DFT results

Formula, Symmetry, expt., Functional, Result
Na2SrBiH, "P4/mmm, No. 123", -, r²SCAN+rVV10 shifted to the HSE06 gap, static refractive index n(0) 2.84; high-frequency dielectric constant ε∞ 8.08; index of refraction n for 589 nm light 3.52; Δn (long-wavelength limit) 0.190; optical anisotropy Δn (589 nm) 0.040; direct absorption onset at α = 1 μm⁻¹ 1.76 eV
Al2O3, C2/m, Al2O3 (R-3c): bulk modulus 254 GPa, DFT (r2SCAN), band-gap shift per unit pressure 46.6 meV/GPa; computed volumetric deformation potential of the energy gap -10.0 eV; bulk modulus of elasticity 215 GPa